Computed values

[MACE-MPA-0 (machine-learned potential)] Ag2CoAl3 in P3m1 (remark: without LO-TO splitting): top optical phonon = 281 cm-1
[PET-MAD-S 1.6 (machine-learned potential)] Ba2SnIn in Cm (remark: without LO-TO splitting): top optical phonon = 155 cm-1
[r2SCAN+D3(BJ)] C4H4N8O2 in P21/c, at 1.5 GPa (remark: without LO-TO splitting): top optical phonon = 3379 cm-1
[MACE-MPA-0 (machine-learned potential)] Cu4P2O9 in Pnma, lattice fixed to that of Ni4P2O9 (remark: without LO-TO splitting): top optical phonon = 1027 cm-1
[PET-OMat-S (machine-learned potential)] ReNiSn in F-43m (remark: without LO-TO splitting): top optical phonon = 224 cm-1
[SevenNet-0 (machine-learned potential)] CrHf5 in Cmmm (remark: doubtful: it relaxed to a cell whose proportions differ from the given one's by over 8%; without LO-TO splitting): top optical phonon = 197 cm-1
[SevenNet-0 (machine-learned potential)] Au6NiCoMn in Cm (remark: without LO-TO splitting): top optical phonon = 180 cm-1
[HSE] Al5AuMoTa in Pmm2 (remark: without LO-TO splitting): top optical phonon = 380 cm-1
[HSE06+D3(BJ)] CH4N2O in P21212, at 1 GPa (remark: doubtful: it relaxed to a cell whose proportions differ from the given one's by over 8%; without LO-TO splitting): top optical phonon = 3651 cm-1
[SevenNet-0 (machine-learned potential)] PbFe3 in P63/mmc (remark: without LO-TO splitting): top optical phonon = 193 cm-1
[GGA-PBEsol] Pt6Sr2Si in C2/m (remark: without LO-TO splitting): top optical phonon = 371 cm-1
[EAM (force field)] CuCo5Ni2 in Cmmm (remark: without LO-TO splitting): top optical phonon = 315 cm-1
[vdW-DF-C09] RuPt in P4/mmm (remark: without LO-TO splitting): top optical phonon = 212 cm-1
[MACE-MPA-0 (machine-learned potential)] Ga2MgO4 in Cmce (remark: without LO-TO splitting): top optical phonon = 661 cm-1; vs experiment: Ga2MgO4 (alloy, Fd-3m): highest zone-centre phonon = 752.2 cm⁻¹ (Raman)
[r²SCAN] Ni2NbV3 in P4/mmm (remark: without LO-TO splitting): top optical phonon = 250 cm-1
[GGA-PBEsol] V4WNb5 in P4/mmm (remark: without LO-TO splitting): top optical phonon = 250 cm-1
[rVV10] Ni5Cd in Cmmm (remark: without LO-TO splitting): top optical phonon = 253 cm-1
[DFT-LDA] Hg2Cd5S7 in I-4m2 (remark: without LO-TO splitting): top optical phonon = 315 cm-1
[GGA-PBEsol] V2FeNi3 in P4/mmm (remark: without LO-TO splitting): top optical phonon = 292 cm-1
[SevenNet-0 (machine-learned potential)] FeSc2Mg in P4/mmm, under biaxial strain of +1% in the (001) plane (remark: without LO-TO splitting): top optical phonon = 196 cm-1
[HSE] WPt7 in Fm-3m (remark: without LO-TO splitting): top optical phonon = 198 cm-1
[SevenNet-l3i5 (machine-learned potential)] Co10MoNb in R-3 (remark: without LO-TO splitting): top optical phonon = 290 cm-1
[GGA-PBEsol] Pd3Co2 in C2/m (remark: without LO-TO splitting): top optical phonon = 239 cm-1
[HSE] GaCuAu2 in P4/mmm (remark: without LO-TO splitting): top optical phonon = 163 cm-1
[PET-OMAD-S+D3(BJ) (machine-learned potential)] Al3GaIn3P7 in R3m (remark: without LO-TO splitting): top optical phonon = 460 cm-1
[GGA-PBEsol] ordered Hf0.75Ti0.25Fe2 in R3m (remark: doubtful; without LO-TO splitting): top optical phonon = 377 cm-1
[GGA-PBEsol] RhPt3 in Pm-3m, +2.4% biaxial strain in the (001) plane, other dimensions held (remark: without LO-TO splitting): top optical phonon = 187 cm-1
[r2SCAN+D3(BJ)] C6H5N3OS in P21, at 2 GPa (remark: without LO-TO splitting): top optical phonon = 3218 cm-1
[HSE] AlW4GeC2 in P-6m2 (remark: without LO-TO splitting): top optical phonon = 636 cm-1
[GGA-PBEsol] AlHgCuTe3 in Cm (remark: without LO-TO splitting): top optical phonon = 316 cm-1
[PET-MAD-S 1.6 (machine-learned potential)] In2ZnLi in R-3m (remark: without LO-TO splitting): top optical phonon = 339 cm-1
[GGA-PBEsol] NiSrH6 in R-3m (remark: without LO-TO splitting): top optical phonon = 1984 cm-1